Computed values

Ta2AuZn in P4/mmm was studied in HSEsol, where its K_0 equals 195 GPa.
Na2TiCl6 (sodium hexachlorotitanate(IV)) in P-3m1 was studied in r²SCAN, where its calculated VBM–CBM gap equals 2.31 eV.
Measurements on unstrained HgTe (F-43m) find a band gap of 0.0 eV (300 K). Within r²SCAN+SOC, cubic mercury(II) telluride in F-43m (-4.5% (001) biaxial strain) (remark: doubtful: the gap is so narrow that the bands may be crossed or inverted) is found to have a calculated smallest direct gap of 0.018 eV.
SrMgGa4 in P-6m2 was studied in PBEsol, where its K_0 equals 51 GPa.
alpha-stannous sulfide (+3% (001) biaxial strain) was studied in r²SCAN (remark: without LO-TO splitting), where its highest optical phonon frequency at Γ equals 295 cm⁻¹.
Within r²SCAN, BaSrTiNbO6 in F-43m (on the lattice of BaSrZrNbO6) is found to have an average DOS within approximately ±0.2 eV of the Fermi level of 0.250 states/eV per atom.
Within HSE06, CrNi3Zn2 in P4/mmm (constrained to the MoNi3Zn2 lattice) is found to have an average DOS within approximately ±0.2 eV of the Fermi level of 0.511 states/eV per atom.
As measured, Cs2TiCl6 (Fm-3m) has a formation enthalpy of -1797 kJ/mol. Cs2TiCl6 in Fm-3m was studied in BEEF-vdW, where its formation energy from the elements equals -2.02 eV atom⁻¹.
Within PET-OMat-S (machine-learned potential), C11b Cr2Al in I4/mmm (remark: without LO-TO splitting) is found to have a highest optical phonon frequency at Γ of 369 cm⁻¹.
Ba10CaLa in I4/mmm (+1% (100) biaxial strain) was studied in MACE-MPA-0 (machine-learned potential), where its E_strain equals 0.871 meV/atom and its mean in-plane stress (negative in compression) equals 0.239 GPa.
Within r²SCAN, Fr2BaCl4 in I4/mmm is found to have a conduction-band effective mass of 0.43 m₀.
Within HSE06, Y2Se3 (diyttrium triselenide) in C2/m (+3% (001) biaxial strain) (remark: without LO-TO splitting) is found to have a highest optical phonon frequency at Γ of 217 cm⁻¹.
BaMgF2 in R-3m was studied in PBEsol (remark: without LO-TO splitting), where its highest optical phonon frequency at Γ equals 366 cm⁻¹.
Within MACE-MPA-0 (machine-learned potential), MgO2 (magnesium dioxide) in Pa-3 (under uniaxial strain of +1.5% in the [001] direction) (remark: without LO-TO splitting) is found to have a highest optical phonon frequency at Γ of 761 cm⁻¹.
Ni5ZnAl2 in Cmmm was studied in HISS, where its calculated VBM–CBM gap equals 0.00 eV.
NiAs-type ScTe in P63/mmc (-1% uniaxial strain along [1-100]) was studied in PET-MAD-S 1.6 (machine-learned potential), where its lowest ω_opt(Γ) (< 0 if imaginary) equals 119.5 cm⁻¹.
ordered NbW0.5Mo0.5 in P4/mmm was studied in PBEsol, where its average DOS within approximately ±0.2 eV of the Fermi level equals 0.591 states/eV per atom, its average Fermi velocity equals 7.491 10⁵ m/s, its VRH shear modulus G equals 86.22 GPa, its Hill-averaged Young's modulus equals 231.1 GPa, its elastic constant C11 equals 409.6 GPa and its elastic constant C12 equals 158.1 GPa.
Au2HPS4 in P1 (+3% (001) biaxial strain) was studied in r²SCAN+D3(BJ) (remark: without LO-TO splitting), where its highest optical phonon frequency at Γ equals 2588 cm⁻¹.
Au3Al2RhS6 in C2/m was studied in PBEsol, where its formation energy from the elements equals -0.68 eV atom⁻¹.
In experiments on CuGaO2 (Pna21) at ambient pressure, the band gap is 1.47 eV (powder, diffuse reflectance absorption edge). delafossite CuGaO2 in R-3m (at 7.5 GPa) was studied in r²SCANh, where its calculated smallest direct gap equals 3.529 eV.
Within TM, RuPt3Cu2Al6 in I4mm (remark: doubtful: the cell and its end members may not have kept one structure) is found to have an energy of mixing ΔE_mix (reference states: Ru2CuAl3 and Pt2CuAl3, both in space group P4/mmm) of -15.38 meV/atom.
As measured, As2Se3 (P21/c) has a band gap of 2.1 eV (crystalline). alpha-diarsenic triselenide was studied in r²SCAN+D3(BJ) (remark: doubtful: the k-points may have missed a band edge, or a crossing of bands), where its calculated VBM–CBM gap equals 1.59 eV.
Within LMBJ, MgSbSe2I in C2/m (under uniaxial strain of +1.6% in the [100] direction, other dimensions fixed) is found to have a calculated VBM–CBM gap of 1.70 eV.
ordered Si0.125Ge0.875 in P-4m2 (under 8 GPa) was studied in PET-MAD-S 1.6 (machine-learned potential), where its lowest ω_opt(Γ) (< 0 if imaginary) equals 63.77 cm⁻¹.